monoclinic Ag<sub>8</sub>Al<sub>3</sub>Ga<sub>3</sub> in #6, Pm ordering, 58% unlike pairs by r2SCAN+D4+SOC -> DOS within ~0.4 eV of E<sub>F</sub> 0.273 states/eV per atom
TiVO4 in Pmc21, on the lattice of NbVO4 by r²SCAN -> largest atomic spin magnetic moment 0.854 μ_B
Pt2Re2Se5Te3 in P3m1 by GAM (remark: doubtful: it includes the strain energy of another functional's geometry) -> ΔH<sub>f</sub> 0.33 eV per atom
trigonal Fe<sub>2</sub>Co<sub>3</sub>Ge in #164 by LDA -> net magnetic moment μ 1.56 μB/atom
BaScP2O8 in P-3m1 by GAM -> volume 15.4 Å³/atom
rhombohedral Sn<sub>3</sub>Ge<sub>2</sub>SiN<sub>8</sub> in #160 by GGA-PBEsol -> volume 11.2 Å³/atom
RbLi2YCl6 in R-3, no. 148 by SevenNet-l3i5 (machine-learned potential) -> lowest zone-center optical phonon frequency (negative if imaginary) 46.94 1/cm
orthorhombic Ta<sub>3</sub>Co<sub>5</sub> in #65 by v2-sregTM -> reflectivity R(λ = 589 nm) 58.14 %, refractive index n (λ = 589 nm) 4.470, imaginary refractive index (589 nm) 3.576, refractive index n (λ = 193 nm) 1.124, imaginary refractive index (193 nm) 2.737
hexagonal zinc telluride in #186, P63mc (form 2) before relaxation by PBE0@PBE -> computed minimum direct energy gap 2.839 eV; vs experimental value: ZnTe (F-43m): band gap 2.39 eV (2 K)
monoclinic NaAgPbSe<sub>2</sub> in #13 by LDA (remark: doubtful: it includes the strain energy of another functional's geometry) -> ΔH<sub>f</sub> -0.45 eV per atom
monoclinic Mg<sub>4</sub>NiPtS<sub>8</sub> in #12, uniaxially strained by +1.6% along [100], zero transverse strain by GGA-PBEsol (remark: doubtful: the average over energy may be far from the value at the Fermi level itself, and can even change the other way) -> DOS within ~0.4 eV of E<sub>F</sub> 0.355 states/eV per atom
cubic Hf<sub>4</sub>BP<sub>3</sub> in #221 by LDA -> DOS within ~0.2 eV of E<sub>F</sub> 0.345 states/eV per atom